We ran r2SCAN on gamma-InSe and found that its volume per atom is 30.8 Å^3/atom.
We ran r2SCAN on 6H-BaRuO₃ [P6₃/mmc] and found that its largest local moment is 1.15 μ_B, its μ0M is 0.35 T, its absolute DOS spin polarization at EF is 100 % and its E(lowest non-FM order) − E(FM) is 15 meV per magnetic atom. Measurements on BaRuO3 (3C cubic perovskite, Pm-3m) find a saturation moment per atom of 0.16 μB.
We ran r2SCAN on RhPt2Cu [R-3m] and found that its volume per atom is 14.1 Å^3/atom.
When TaSe2 [P-3] is calculated with r2SCAN+rVV10, the shear modulus μ is 28 GPa and the elastic modulus is 69 GPa.
When the Nb₃C₂As(101̄0) surface [P6₃/mmc] is calculated with r2SCAN (remark: on (10−10)), the activation barrier Ea for dissociative adsorption of H₂O(g) calculated with the r2SCAN functional is 0.00 eV.
We ran r2SCAN on Nb₃Ga₂B₄ [Immm] and found that its K0 is 209 GPa.
When the MgNi₄O₈(0001) surface [R3̄m] is calculated with band alignment (HSE06, as a correction to r2SCAN+U+rVV10) (remark: about 0.6 eV less on a face of like energy; a learned potential puts a cut that couldn't be used 0.11 J/m² lower), the lower of the electron and hole barrier heights from silicon calculated with HSE06 is -0.23 eV.
When the (010) surface of Nd2Ni2In [Cmmm] is calculated with RPBE, the hydrogen adsorption energy calculated with the RPBE functional is -0.54 eV, the nitrogen adsorption energy calculated with the RPBE functional is -0.64 eV and the hydrogen adsorption energy minus nitrogen adsorption energy calculated with the RPBE functional is 0.10 eV.
We ran r2SCAN+U, scaled to measurement on KMgBO₃ [P2₁3] and found that its r2SCAN+U-derived photon energy of Mn(II) emission is 1.93 eV.
When Cs2RbAl2AsSe3 [Pnma] is calculated with r2SCAN+rVV10, the calculated density is 4.01 g/cm³, the formation energy with respect to competing phases is 55 meV/atom and the atomization energy per atom is 3.52 eV/atom.
We ran r2SCAN on Sr₅Hf₂N₆ [C2/m] and found that its E_form is -1.20 eV/atom.
We ran r2SCAN on TiAs [P6₃/mmc] and found that its calculated density is 5.89 g/cm³, its formation energy with respect to competing phases is 44 meV/atom, its atomization energy per atom is 4.79 eV/atom and its DOS at EF is 0.70 per eV per atom.